DFT results

With derived from the RPA on formation and cohesion (on r²SCAN's orbitals), we obtain for Ag2MoO4 [Fd-3m] a RPA formation energy per O atom of -2.08 eV.
With DFT-HSE06, we obtain for trigonal Ca6N3HBr2 [P-3m1] a calculated energy band gap of 3.31 eV.
With harmonic phonons (r²SCAN, with PBEsol+U's Born charges), we obtain for monoclinic Mg5VO6 [C2/m] (element: V) a 1D u_rms(V) at 0 K (r2SCAN) of 0.0363 angstrom and a 1D u_rms(V) at 298 K (r2SCAN) of 0.054 angstrom.
With DFT-r2SCAN, we obtain for monoclinic Nb2Se2S [P21/m] a shear modulus of 42 GPa and an elastic modulus of 105 GPa.
With DFT-HSE06, we obtain for rhombohedral HgAsP [R3m] a calculated minimum direct energy gap of 1.57 eV.
Calculations on the (113) orthorhombic Sm2FeGe4 surface [Amm2] with DFT-r2SCAN yield a γ_surf of 1.07 J/m².
With DFT-r2SCAN, we obtain for Ti2Ni3Zn [P-3m1] an incompressibility of 172 GPa.
Calculations on tetragonal Mg4VO5 [I4/m] with spin-polarised G0W0@HSE06 yield a separation between the conduction band edge and the lowest unoccupied d level in G₀W₀ starting from HSE06 of 1.77 eV.
With DFT-r2SCAN, we obtain for orthorhombic TiW [Cmmm] an incompressibility of 199 GPa.
Calculations on the (111) monoclinic Ca4Ni3C5 surface [C2/m] (ISPIN = 1) with DFT-r2SCAN yield a work function φ of 2.63 eV.
With DFT-r2SCAN, we obtain for tetragonal Fe6AlGe [P4/mmm] a magnetization M of 1.84 μB/atom.
With DFT-r2SCAN, we obtain for the (221) CsCl-type RuGa surface a work function φ of 4.78 eV.
Calculations on CaAg4Ga2 [I4/mmm] with DFT-r2SCAN yield a calculated energy band gap of 0.00 eV.
With PBEsol+DMFT at 600 K, paramagnetic, we obtain for K2V3O8 [P4bm] a largest DMFT instantaneous local moment m_inst along the spin quantisation axis of 1.62 μ_B, a maximum single-axis long-lived local moment of the paramagnetic phase from DMFT of 0.95 μ_B and a paramagnetic DFT+DMFT gap of 1.05 eV. As measured, it has an optical gap of 0.5 eV (in the basal plane, ab-plane reflectance with Kramers-Kronig analysis).
Calculations on CsCl-type MnZn (transition: Néel) with DFT-r2SCAN yield a ΔE (magnetically ordered → spin-disordered) of 113 meV per spin, a proportion of spin magnitude preserved under magnetic disorder of 99 % and a pressure of the spin-disordered paramagnetic state relative to the magnetically ordered state of 1.6 GPa.
Calculations on orthorhombic Li2MgSiS4 [Pmn21] with DFT-HSE06 yield a calculated energy band gap of 4.50 eV.
With r²SCAN+U, we obtain for monoclinic CaVSiO5 [C2/c] an atomic volume of 11.2 A^3/atom.
With diffusion Monte Carlo on cohesion (with LDA's fixed nodes, against r²SCAN+rVV10), we obtain for orthorhombic SiSe [Cmc21] a DMC correction to the cohesive energy of -0.12 eV/atom.
With G0W0@HSE06, we obtain for MgHgCd2S4 [I-42m] a minimum direct G0W0 band gap (HSE06 starting point) of 2.75 eV and a minimum direct gap minus fundamental gap (G0W0 on HSE06) of 0.00 eV.
Calculations on α-TeO2 [P41212] with DFT-r2SCAN yield an incompressibility of 40 GPa. In experiments on it, the bulk modulus is 44.4 GPa (tetragonal).
With r²SCAN+rVV10, we obtain for the (010) orthorhombic KAgSe2 surface [Pmmm] a γ_surf of 0.35 J/m².
With DFT-r2SCAN, we obtain for monoclinic Li2Cu2ZrSe4 [C2/m] an E_f of -1.06 eV/atom.
With r²SCAN+rVV10, we obtain for the (110) tetragonal Zr4Ir surface [I4/m] a γ_surf of 1.87 J/m².
Calculations on VFe4Co [P4/mmm] with DFT-r2SCAN yield a D_calc of 7.78 g/cm^3, a signed distance to the hull of all other phases (positive above) of 20 meV per atom, a cohesive energy of 4.81 eV/atom and a DOS at the Fermi level of 0.50 per eV per atom.